Within optPBE-vdW, KLuO2(11-20) (P63/mmc) (5.0 Å slab) is found to have an ionization potential of 3.22 eV.
Within rVV10, the (100) surface of Mg2Zn3S5 (I-4m2) (7.7 Å film) is found to have an ionization potential of 6.32 eV.
The (100) surface of calcium stannate (CaSnO3) (Pnma) (8.5 Å slab) was studied in HSE06, where its ionization potential equals 7.28 eV. In experiments on CaSnO3 (Pnma), the ionisation energy is 8.207 eV (film, 17 nm, in situ UPS).
Within LDA, LuO2(010) (C2/m) (7.1 Å slab) is found to have an ionization potential of 4.57 eV.
InAl2As3(100) (Pmn21) (6.2 Å slab) was studied in r²SCAN+D3(BJ)-ATM, where its ionization potential equals 5.50 eV.
Within HSE06, the (100) surface of NaCoF3 (Pnma) (5.6 Å film) (remark: not the ground state) is found to have an ionization potential of 6.78 eV.
The (11-20) surface of sodium peroxide (NaO) (P63/mmc) (7.4 Å slab) was studied in r²SCAN+D4, where its ionization potential equals 3.08 eV.
The (11-20) surface of Cd3HgS2Te2 (P3m1) (10.9 Å film) was studied in HSE06, where its ionization potential equals 5.68 eV.
TlGeSbBr6(11-20) (P312) (14.3 Å slab) was studied in r²SCAN, where its ionization potential equals 6.30 eV.
An isolated sheet of AuHS (Aem2) (2-layer stack) was studied in r²SCAN+D3(BJ), where its ionization potential equals 4.70 eV.
Within PBEsol, Ba2CN2I2(010) (C2/m) (9.5 Å slab) is found to have an ionization potential of 4.87 eV.
The (10-10) surface of wurtzite LiBr (P63mc) (3.6 Å film) was studied in r²SCAN+rVV10, where its ionization potential equals 7.54 eV.
Within PBEsol, CsKPdH4(100) (I-4m2) (9.1 Å slab) is found to have an ionization potential of 4.47 eV.
Within HSE06, the neutral O vacancy (VO) in a sheet of LaOAt (24-atom supercell) is found to have an ionization potential of 4.08 eV.
Within HSEsol, the (010) surface of YNbO4 (P2/c) (16.2 Å film) is found to have an ionization potential of 8.20 eV.
A sheet of Hf3Pt2Se10 (C2/m) (1 layer) was studied in HSE06+D3, where its ionization potential equals 5.81 eV.
The (001) surface of KFeCl4 (P21/c) (9.7 Å film) was studied in r²SCAN+rVV10, where its ionization potential equals 7.67 eV.
P on the O site (PO) (site 1 of 3) in a sheet of SnI2O6F2 (1 out of 18) was studied in HISS (remark: doubtful), where its ionization potential equals 7.59 eV.
Within PBEsol, TlCdSb(010) (Pnma) (9.9 Å slab) is found to have an ionization potential of 4.08 eV.
An isolated sheet of Hf3TiS2Se6 (C2) (number of layers: 1) was studied in HSEsol, where its ionization potential equals 6.11 eV.
LiHTe(110) (Pmc21) (11.2 Å slab) was studied in r²SCAN+D4, where its ionization potential equals 5.17 eV.
Within HSE06+D3(BJ), an isolated sheet of PtNiS4 (P2/m) (number of layers: 1) is found to have an ionization potential of 6.59 eV.
Within r²SCAN+rVV10, an isolated sheet of BiSb2GaSe6 (Cm) (number of layers: 1) (remark: doubtful) is found to have an ionization potential of 5.77 eV.
LiTlZnSe2(110) (C2/m) (11.6 Å slab) was studied in HSE06, where its ionization potential equals 5.71 eV.
The (010) surface of SnGeSi (Imma) (8.4 Å film, hydrogen-capped) was studied in GAM, where its ionization potential equals 3.93 eV.
Ti2FePtSb2(110) (I-42d) (8.5 Å slab) was studied in PBEsol, where its ionization potential equals 4.38 eV.
Within HSE06, NaCuZrTe3(001) (Pnma) (5.4 Å slab) is found to have an ionization potential of 5.18 eV.
Within r²SCAN+rVV10, BaNiGe(010) (Pnma) (4.2 Å slab) is found to have an ionization potential of 2.56 eV.
GaAlBAs3(100) (Imm2) (9.4 Å slab) was studied in r²SCAN+D3(BJ), where its ionization potential equals 4.85 eV.
Within r²SCAN+D3(BJ)-ATM, an isolated sheet of CuC4N2H4Cl2 (C2/m) (3-layer stack) is found to have an ionization potential of 5.89 eV.
Within r²SCAN, SrSnS2(001) (P21/m) (11.8 Å slab) is found to have an ionization potential of 2.78 eV.
Within r²SCAN, the (110) surface of Cs2RbGaF6 (Fm-3m) (6.5 Å film) is found to have an ionization potential of 7.06 eV.